Simulation summary

When monoclinic In3Ga2AlP6 [C2] is calculated with HSE06@PBE, the calculated band gap is 2.01 eV.

When tetragonal ordered Sc0.5Al0.5N [P-4m2] is calculated with PBEsol0, the calculated band gap is 4.00 eV.

In the lab, bulk SiO2 (P42/mnm) shows an optical gap of 8.75 eV (single crystal, 290 K, optical absorption threshold). When the (100) face of stishovite (SiO2) (film thickness 4.2 Å) is calculated with PBE0@PBE, the calculated band gap is 7.27 eV.

In the lab, SnSe (Pnma) shows a band gap of 0.9 eV (Pnma, indirect). When α-SnSe [Pnma] is calculated with r²SCAN, the calculated band gap is 0.79 eV.

When the (010) face of monoclinic LaTaO4 [P2/c] (film thickness 17.0 Å) is calculated with r2SCAN+D3(BJ)-ATM, the calculated band gap is 4.40 eV.

When monoclinic Ir3Te2Se4 [Cm] is calculated with r²SCAN, the calculated band gap is 0.00 eV.

When SnO2 (P42/mnm) is measured, the band gap is 3.5 eV (n-type electrode). When the (100) face of rutile SnO2 [P4_2/mnm] (film thickness 9.5 Å) is calculated with HSEsol, the calculated band gap is 3.02 eV.

As measured, bulk W2C (orthorhombic, Pbcn) has a band gap of 0 eV (metallic, no gap). We ran RPBE on the (010) face of orthorhombic W2C (film thickness 12.1 Å) and found that its calculated band gap is 0.00 eV.

We ran HSE06 on a (110) film of SrTe (about 9 Å thick, with Ba for the outermost Sr) and found that its calculated band gap is 2.26 eV.

Experiment gives Hf0.5Ti0.5O2 (orthorhombic, Pbcn) an optical gap of 3.42 eV (nanostructure, nanocrystalline sputtered film, allowed indirect transition, optical transmission). We ran PBEsol on the (010) face of monoclinic ordered Hf0.5Ti0.5O2 [P2_1/m] (film thickness 3.6 Å) and found that its calculated band gap is 3.79 eV.

We ran HSE06@PBE on orthorhombic ordered Sn0.5Si0.5O2 [C222_1] and found that its calculated band gap is 4.84 eV.

When the (110) face of tetragonal ScNbGa2 [P4/mmm] (film thickness 8.2 Å) is calculated with PW91, the calculated band gap is 0.00 eV.